DFT results

rhombohedral In4Al3Sb4As3 (space group R3m), with the lattice vectors of Ga4Al3Sb4As3 by hybrid DFT (HSE06) → calculated minimum vertical band gap 0.314 eV
GaAl4As5 (space group I-4m2) by DFT-PBEsol → ΔHf -0.4 eV atom⁻¹
monoclinic GaIn2BP4 (space group Pm) by DFT-PBEsol → ΔHf -0.1 eV atom⁻¹
tetragonal MgTi2Cu3 (space group P4/mmm), with the lattice vectors of MgTi2Pd3 by hybrid DFT (HSE06) → density of states N(E) averaged over approximately EF ± 0.2 eV 0.551 states/eV per atom, spin polarization around the Fermi energy 15.68 %, highest spin moment of any atom 1.068 μB
Ru2Ga3 (space group I4/mmm), +1.5% uniaxial strain along [100] by hybrid DFT (HSE06) → lowest optical phonon frequency at Γ (imaginary shown as negative) 110.7 cm^-1
tetragonal Ge4SSe2Te (space group P4/mmm) by DFT (r2SCAN) → mass per unit volume 5.547 g cm⁻³, mean NN distance 2.745 angstrom, a-axis lattice constant 4.019 angstrom, lattice constant c 11.27 angstrom, mean Ge-site bond distance (CN = 6) 2.834 angstrom
hexagonal Zr2Zn2GaAl (space group P-6m2) by DFT (r2SCAN) → cell volume per atom 17 A^3/atom
rhombohedral Sc2PbS4 (space group R-3m) by r²SCAN+D3(BJ) → lowest optical phonon frequency at Γ (imaginary shown as negative) 15.80 cm^-1
rhombohedral Zr2InC (space group R-3m) by DFT (r2SCAN) → cell volume per atom 18 A^3/atom
orthorhombic silicon(IV) sulfide (space group Ibam), -0.5% uniaxial deformation along [100] by PET-OMat-S+D3(BJ) (machine-learned potential) → cell volume per atom 24 A^3/atom; vs measured: unstrained SiS2 (Ibam): volume 24.96 Å³/atom (diffraction)
tetragonal LaCoZnGa2 (space group I-4m2) by DFT (r2SCAN) → cell volume per atom 19 A^3/atom
triclinic Nb3Mo2WRu3Ni3 (space group P-1) by r²SCAN+rVV10 → cell volume per atom 14 A^3/atom